Q: What does PET-OMAD-S (machine-learned potential) give for CaLaSi2 [Cmcm, no. 63]?
A: The Hill-averaged shear modulus G_H is 38.70 GPa, the modulus of elasticity (Hill average) is 93.87 GPa, the ν_H is 0.213, the aggregate compressional wave velocity V_P is 5.106 km s⁻¹, the v_t (polycrystal) is 3.084 km s⁻¹ and the θ_D from the mean sound velocity is 351.9 K.

Q: What does DFT (LDA) give for LaBr2I [R-3m, no. 166] (remark: without LO-TO splitting)?
A: The highest-frequency Γ mode without LO–TO splitting is 183 cm^-1.

Task: estimate the PET-OMAD-S (machine-learned potential) result for Pb3Hg3Se5Te [P3m1, no. 156] (remark: without LO-TO splitting).
Answer: highest-frequency Γ mode without LO–TO splitting 169 cm^-1

Q: What does hybrid DFT (HSE06) give for Cd3HgTe4 [R3m, no. 160] ([1-100] axis strained uniaxially by +1.5%)?
A: The average transverse strain is -0.480 %.

Q: What does hybrid DFT (HSE06) give for TaNbMo2C3 [R3m]?
A: The density of states within about 0.2 eV of the Fermi energy is 0.381 states/eV per atom.

Task: estimate the r2SCAN+rVV10 result for Ti4CuAgAl6 [C2/m, no. 12].
Answer: density of states within about 0.4 eV of the Fermi energy 0.481 states/eV per atom

Q: What does DFT (r2SCAN) give for SnPbAuI7 [P1] (remark: doubtful)?
A: The hole effective mass (harmonic mean over directions) is 0.767 mₑ.

Q: What does optB86b-vdW give for Cd2Mg2ZnSe5 [R3m]?
A: The hole effective mass (harmonic mean over directions) is 0.330 mₑ.

Q: What does WC give for Cd5Hg3S8 [P3m1, no. 156] (remark: doubtful: it includes the strain energy of another functional's geometry)?
A: The heat of formation is -0.52 eV atom⁻¹.

Task: estimate the DFT (PBEsol) result for Ba3Sr5Si16 [Pm, no. 6].
Answer: aggregate compressional wave velocity V_P 4.176 km s⁻¹, v_t (polycrystal) 2.361 km s⁻¹ and θ_D from the mean sound velocity 263.9 K

Q: What does DFT (PBEsol) give for Mg3Zn2O5 [I4/mmm, no. 139] (at a pressure of 3 GPa)?
A: The average volume per atom is 9.4 A^3/atom.

Task: estimate the PET-OMAD-S (machine-learned potential) result for CuAlSe2 [P42/m].
Answer: average volume per atom 24.6 A^3/atom
Experimentally, CuAlSe2 (I-42d) has a volume of 21.54 Å³/atom (diffraction).